Calculated properties

At the band alignment in G0W0 (on r2SCAN's bands) level, MoNbO₅Cl(001) (space group #11) shows an ionisation energy by G0W0 at the most stable face of 9.67 eV and an electron affinity by G0W0 of 6.03 eV. At the band alignment in G0W0 (on r2SCAN's bands) level, the (0001) surface of NaAs4O6I (space group P6/mmm) shows an ionisation energy by G0W0 at the most stable face of 7.23 eV and an electron affinity by G0W0 of 2.72 eV. According to G₀W₀@r2SCAN, with the vacuum from r2SCAN, GeSi₉C₁₀(100) (space group #8) has an ionisation energy by G0W0 at the most stable face of 6.49 eV and an electron affinity by G0W0 of 3.05 eV. According to band alignment in G0W0 (on r2SCAN's bands), the (10-14) surface of PbCd(BO3)2 (space group R-3) has an ionisation energy by G0W0 at the most stable face of 8.59 eV and an electron affinity by G0W0 of 5.21 eV. In experiments on SnI2 (C2/m), the ionisation energy is 5.64 eV (film, UPS). According to band alignment in G0W0 (on r2SCAN's bands), a (0001)-oriented surface of tin(II) iodide (SnI₂) (space group #166) has an ionisation energy by G0W0 at the most stable face of 6.65 eV and an electron affinity by G0W0 of 3.87 eV. According to band alignment in G0W0 (on r2SCAN's bands), PdS₆Cl₂(010) (space group #64) has an ionisation energy by G0W0 at the most stable face of 7.62 eV and an electron affinity by G0W0 of 5.63 eV. At the band alignment in G0W0 (on r2SCAN's bands) level, SnMgI₄(0001) (space group #164) shows an ionisation energy by G0W0 at the most stable face of 6.58 eV and an electron affinity by G0W0 of 3.32 eV. According to band alignment in G0W0 (on r2SCAN's bands), the (110) surface of HfP2S6 (space group Fdd2) has an ionisation energy by G0W0 at the most stable face of 7.21 eV and an electron affinity by G0W0 of 3.53 eV. At the band alignment in G0W0 (on r2SCAN's bands) level, a (0001)-oriented surface of zirconium nitride bromide (ZrNBr) (space group #166) shows an ionisation energy by G0W0 at the most stable face of 7.10 eV and an electron affinity by G0W0 of 4.51 eV. According to band alignment in G0W0 (on r2SCAN's bands), β-zirconium nitride chloride(0001) has an ionisation energy by G0W0 at the most stable face of 7.55 eV and an electron affinity by G0W0 of 4.59 eV.